Crystal	Space group	Case	Theory	Computed band gap [eV]	measured
BaCd2P2	P-3m1, trigonal	-	DD-RSH-CAM with spin-orbit coupling	1.52	band gap 1.51 eV (extrapolated with Varshni's formula, for 0 K, by photoluminescence)
Mg3CrS4	I4/mcm, tetragonal	-	r2SCANh	0.34	-
AuSnF8	P-1, triclinic	spin-restricted	DFT (PBE)	0.10	-
HgAs2O6	P-31m, trigonal	-	hybrid DFT (HSE06)	2.64	-
K2Pb2BiSb	P3m1, trigonal	-	HSE06 with spin-orbit coupling	0.00	-
HfMoO4(TeO3)	P21/c	no spin	DFT (r2SCAN)	3.49	-
Hf4Ta2O13	C2, monoclinic	-	hybrid DFT (HSE06)	4.87	-
ferroelectric LiTaO3	R3c	-	an optimally tuned hybrid with spin-orbit coupling	5.94	band gap 4.7 eV